[rev-vdW-DF2] chalcopyrite zinc germanium arsenide: isotropic shear modulus = 37.7 GPa, isotropic Young's modulus = 93.8 GPa, isotropic Poisson's ratio = 0.246, elastic constant C11 = 95.7 GPa, elastic constant C12 = 44.2 GPa, elastic constant C13 = 44.9 GPa
[revPBE] CoS2 (space group Pa-3): isotropic shear modulus = 67.1 GPa, isotropic Young's modulus = 168 GPa, isotropic Poisson's ratio = 0.250, elastic constant C11 = 197 GPa, elastic constant C12 = 69.4 GPa, elastic constant C13 = 69.4 GPa
[OFR2] B2 FeTi: isotropic shear modulus = 114 GPa, isotropic Young's modulus = 289 GPa, isotropic Poisson's ratio = 0.271, elastic constant C11 = 426 GPa, elastic constant C12 = 104 GPa, elastic constant C13 = 104 GPa [measured: C11 310 GPa (B2 (CsCl type), ultrasonic resonance and velocity), C12 86 GPa (B2 (CsCl type), ultrasonic resonance and velocity)]
[DFT-r2SCAN] SmScO3 (space group Pnma): isotropic shear modulus = 89.4 GPa, isotropic Young's modulus = 230 GPa, isotropic Poisson's ratio = 0.284, elastic constant C11 = 314 GPa, elastic constant C12 = 122 GPa, elastic constant C13 = 132 GPa
[revPBE+D3] rock-salt europium monoxide: isotropic shear modulus = 66.1 GPa, isotropic Young's modulus = 162 GPa, isotropic Poisson's ratio = 0.229, elastic constant C11 = 217 GPa, elastic constant C12 = 41.2 GPa, elastic constant C13 = 41.2 GPa [measured: C11 192 GPa (single crystal, 78 K, ultrasonic velocities), C12 42.5 GPa (single crystal, 78 K, ultrasonic velocities)]
[BLYP] manganese aluminate spinel (space group Fd-3m): isotropic shear modulus = 77.9 GPa, isotropic Young's modulus = 203 GPa, isotropic Poisson's ratio = 0.303, elastic constant C11 = 246 GPa, elastic constant C12 = 135 GPa, elastic constant C13 = 135 GPa [measured: shear modulus 88.7 GPa (single crystal, Brillouin scattering), C11 271.3 GPa (single crystal, Brillouin scattering), C12 164.8 GPa (single crystal, Brillouin scattering)]
[RPBE] cubic mercury telluride (space group F-43m): isotropic shear modulus = 12.5 GPa, isotropic Young's modulus = 32.7 GPa, isotropic Poisson's ratio = 0.308, elastic constant C11 = 38.0 GPa, elastic constant C12 = 23.6 GPa, elastic constant C13 = 23.6 GPa [measured: shear modulus 14.7 GPa, Young's modulus 39.4 GPa (290 K, Hill average from single-crystal stiffnesses), Poisson's ratio 0.35 (290 K, Hill average from single-crystal stiffnesses), C11 54.8 GPa (zincblende, 290 K), C12 38.1 GPa (zincblende, 290 K)]
[AM05] hexagonal lanthanum oxide (space group P-3m1): isotropic shear modulus = 41.1 GPa, isotropic Young's modulus = 111 GPa, isotropic Poisson's ratio = 0.345, elastic constant C11 = 209 GPa, elastic constant C12 = 126 GPa, elastic constant C13 = 82.5 GPa